Ba2PdO3 (Immm): theory against experiment

Volume. Measurements give 17.39 Å³/atom (diffraction). Calculations give 18.24 Å³/atom with CHGNet 0.3.0 (machine-learned potential), 17.31 Å³/atom with vdW-DF-cx, 17.4 Å³/atom with r2SCANh, 17.25 Å³/atom with r2SCAN+rVV10, 18.17 Å³/atom with MACE-MPA-0 (machine-learned potential), 17.5 Å³/atom with DFT (r2SCAN), 16.97 Å³/atom with DFT-PBEsol, 17.18 Å³/atom with WC, 17.22 Å³/atom with HISS, 18.25 Å³/atom with LAK, 17.4 Å³/atom with rev-vdW-DF2, 16.64 Å³/atom with DFT (LDA), 17.84 Å³/atom with DFT-PBE and 17.37 Å³/atom with hybrid DFT (HSE06).